Computed values

Within HISS, trigonal Mg2 Pd2 Sc1 (11-20) [P-3m1, no. 164] (film thickness 9.0 Å) is found to have a density of states within about 0.2 eV of the Fermi energy of 0.434 states/eV per atom.

Within DFT-PBEsol, triclinic Ag2 Se1 Te2 [P-1, no. 2] is found to have a cell length a of 4.308 Å, a b of 7.665 Å and a c of 7.670 Å.

monoclinic Mn1 P1 S3 [C2/m, no. 12] was studied in DFT (LDA), where its max. atomic spin moment m<sub>s</sub> equals 4.084 μ_B. When Mn1 P1 S3 (C2/m) is measured, the ordered moment is 4.43 μB (for Mn, by neutron diffraction).

monoclinic Pd1 Pt1 Se4 [C2/m, no. 12] was studied in TPSS, where its density of states within about 0.4 eV of the Fermi energy equals 0.243 states/eV per atom.

Within rVV10, orthorhombic B1 Se1 [Fmm2, no. 42] is found to have a cell volume per atom of 16.8 Å3/atom.

Within r2SCAN+D3(BJ)-ATM, a sheet of MoVS3Se [Pm] (1 layer) is found to have a cleavage energy of 0.36 J/m^2.

Within DFT (LDA), trigonal Cu3 In2 [P-3m1, no. 164] is found to have a density of states within about 0.2 eV of the Fermi energy of 0.240 states/eV per atom.

An Ag-on-Au substitution (next to 9 Au and 3 Cu) in rhombohedral Au3 Cu2 [R-3m, no. 166] (1 in every 21 substituted) was studied in DFT-r2SCAN, where its cell length a equals 2.864 Å, its c equals 32.53 Å, its avg. dopant–NN distance (12 neighbors) equals 2.837 Å and its relative change in volume per atom equals -0.072 %.

A neutral Al vacancy (9-fold site) in FeAl3Si2 [I4cm] (24-atom cell) was studied in DFT-PBEsol, where its density of states within about 0.4 eV of the Fermi energy equals 0.365 states/eV per atom.

tetragonal Au2 Pd7 Ta3 [I4/mmm, no. 139] was studied in r2SCAN+SOC, where its density of states within about 0.4 eV of the Fermi energy equals 0.456 states/eV per atom.

The (100) surface of SrAg2GaGe [I4mm] (4.5 Å film) was studied in PBEsol+D3(BJ), where its E<sub>vac</sub> − E<sub>F</sub> equals 3.71 eV.

Ir substituting for Si (site 1 of 3) in Mg9Si5 [P63/m] (1 in 10) was studied in TM, where its density of states within about 0.4 eV of the Fermi energy equals 0.271 states/eV per atom.

Within DFT-r2SCAN, a neutral C vacancy in orthorhombic C2 Ge2 Si3 Sn1 [Fmm2, no. 42] (32 atoms per supercell) is found to have an average displacement of first-nearest-neighbor atoms away from the defect site of -0.219 Å.

Within DFT-r2SCAN, a Pb-on-In substitution (site 3 of 5) in monoclinic In5 N3 P2 [Cm, no. 8] (1 in every 15 substituted) is found to have a cell length a of 6.553 Å, a b of 3.784 Å, a c of 15.87 Å, an avg. dopant–NN distance (4 neighbors) of 2.541 Å and a relative change in volume per atom of 1.160 %.

A thin (110)-oriented layer of Co2 Ni1 Ru2 Si10 (about 9 Å thick, orientation given in the ordered crystal's axes, with vanadium in place of the outermost cobalt) was studied in HSE12, where its max. atomic spin moment m<sub>s</sub> equals 2.236 μ_B.

Within DFT-PBEsol, orthorhombic Ca2 Ge1 P2 [Cmc2<sub>1</sub>, no. 36] is found to have a lowest Γ-point phonon frequency excluding acoustic modes (imaginary reported as negative) of 63.21 cm-1.

Within DFT-PBEsol, ZrTiTaGe2 [Cmmm] is found to have a polycrystalline longitudinal sound velocity of 5.631 km s⁻¹, an isotropic aggregate V<sub>S</sub> of 3.260 km s⁻¹ and an elastic Debye temperature θ<sub>D</sub> of 420.1 K.

Sn substituting for Sb (site 2 of 3) in La2MnPd3Sb4 [C222] (1 in 12) was studied in PBEsol+DMFT (remark: not the ground state), where its largest local d moment surviving at long times in the paramagnet equals 3.514 μ_B and its largest instantaneous d-shell moment m<sub>inst</sub> equals 3.650 μ_B.

A two-dimensional crystal of rhombohedral Bi2 Ge1 Se4 [R-3m, no. 166] (2 ML) was studied in rVV10, where its E<sub>vac</sub> − E<sub>CBM</sub> equals 5.10 eV.

trigonal Al5 Ni1 (10-10) [P-3m1, no. 164] (film thickness 4.9 Å) was studied in MS0 (remark: doubtful), where its density of states within about 0.2 eV of the Fermi energy equals 0.450 states/eV per atom.

Within DFT-HSE06, Ga6Al2P5As3 [Pm] is found to have a computed largest spacing between adjacent energy levels near the Fermi level of 1.874 eV and a computed energy gap between occupied and unoccupied states of 1.874 eV.

tetragonal Au1 Ca5 Zn4 (1 1 0) [P4/mmm, no. 123] (film thickness 5.1 Å) was studied in DFT-r2SCAN, where its density of states within about 0.2 eV of the Fermi energy equals 0.588 states/eV per atom.

Within DFT-r2SCAN, neutral interstitial Y in cubic Ga3 Y1 [Pm-3m, no. 221] (yttrium-rich, 32 atoms/cell) (remark: doubtful) is found to have a formation enthalpy of -0.33 eV.

A two-dimensional crystal of rhombohedral S2 Sb2 Te1 [R3m, no. 160] (3 ML) was studied in PBEsol+D3(BJ)-ATM (remark: doubtful), where its E<sub>vac</sub> − E<sub>F</sub> equals 4.05 eV.

Within DFT-HSE06, a Li-on-Cu substitution (site 9 of 10) in triclinic Ag1 Cu19 [P-1, no. 2] (1 in every 38 substituted) is found to have a density of states within about 0.4 eV of the Fermi energy of 0.229 states/eV per atom.

Within DFT-PBEsol, orthorhombic O5 Ta1 V1 [Pnma, no. 62] is found to have a computed largest spacing between adjacent energy levels near the Fermi level of 2.134 eV and a computed energy gap between occupied and unoccupied states of 2.134 eV.

Within rev-vdW-DF2, a two-dimensional crystal of monoclinic Br4 Cd1 Ge1 [C2/m, no. 12] (2 ML) is found to have an E<sub>vac</sub> − E<sub>VBM</sub> of 6.71 eV.

orthorhombic Ag1 Au3 Pd4 Zn2 [Amm2, no. 38] was studied in SG4, where its cell volume per atom equals 15.1 Å3/atom.

Within vdW-DF-cx, a two-dimensional crystal of monoclinic Bi2 Sb2 Sc2 Te9 [Cm, no. 8] (2 ML) is found to have an E<sub>vac</sub> − E<sub>VBM</sub> of 4.99 eV.

tetragonal Ge2 Rh2 U1 (1 0 0) [P4/nmm, no. 129] (film thickness 8.3 Å) was studied in DFT-r2SCAN (remark: not the ground state), where its magnetization M equals 0.43 Bohr magnetons per atom.

Within r2SCAN+SOC, tetragonal Nb7 Ta1 (1 0 0) [I4/mmm, no. 139] (film thickness 9.2 Å) is found to have an E<sub>vac</sub> − E<sub>F</sub> of 4.62 eV.

Within DFT-HSE06, LiBa4B3N6 [Im-3m] is found to have a directionally averaged hole effective mass (harmonic mean) of 0.834 m_e.